Calculated properties

Q: What does r2SCAN+rVV10 give for CrMn2Ni [Fm-3m]?
A: The net spin moment is 3.01 μ_B/atom.

Task: estimate the N12-SX result for WMoS4 [P-6m2].
Answer: calculated band-gap energy 1.36 eV
As measured, WMoS4 (alloy, P63/mmc) has a band gap of 1.4 eV (photoluminescence at ambient conditions).

Q: What does r²SCAN give for CsKH2Cl4 [I422]?
A: The enthalpy of formation is -1.44 eV/atom.

Task: estimate the r2SCAN+D3(BJ) result for rhombohedral perovskite LaGaO3.
Answer: enthalpy of formation -3.02 eV/atom